First-principles data

ZrSnS3 [Pnma] by DFT (r2SCAN) → formation energy -1.29 eV/atom
tetragonal KMgSb [P4/nmm] by DFT (r2SCAN) → volume 31.9 Å³/atom [measured: volume = 31.65 Å³/atom (diffraction)]
hexagonal SrPt<sub>2</sub>Zn<sub>3</sub> [P6/mmm] by DFT (r2SCAN) → volume 18.4 Å³/atom
orthorhombic LuPd<sub>2</sub>Pb [Pnma] by DFT (r2SCAN) → formation energy -0.60 eV/atom